Simulation summary

r²SCAN+rVV10 run on monoclinic K4Pt2C4H (Cm) finished: cell volume per atom = 21.4 Å³/atom
r2SCAN run on triclinic La12Mn3Al4Se28 (P1) finished: cell volume per atom = 26.5 Å³/atom
r²SCAN+U run on triclinic Na32Mn7GaO32 (P1) finished: cell volume per atom = 13.3 Å³/atom
r2SCAN run on tetragonal Tl2ZnSiTe4 (I-42m) finished: cell volume per atom = 31.4 Å³/atom
HSE06+D3 run on monoclinic Cd2Zn2TeSe3 (C2) finished: cell volume per atom = 26.1 Å³/atom
r2SCAN run on monoclinic TlYW2O8 (C2/c) finished: cell volume per atom = 13.3 Å³/atom
r²SCAN+rVV10 run on ZnGeTeO6 (P42nm) finished: cell volume per atom = 10.3 Å³/atom
r²SCAN+U run on monoclinic Sr2FeAl3O8 (P21) finished: cell volume per atom = 14.1 Å³/atom
revTPSS run on tetragonal Nb5Ga3 (I4/mcm) finished: cell volume per atom = 16.5 Å³/atom [expt.: volume = 16.78 Å³/atom (diffraction)]
r2SCAN run on Mo2CoB2 (Immm) finished: cell volume per atom = 10.1 Å³/atom
r2SCAN run on KMo3Se3 (P63/m) finished: cell volume per atom = 23.4 Å³/atom
r²SCAN+U run on trigonal RbVMo2O8 (P-3m1) finished: cell volume per atom = 17.6 Å³/atom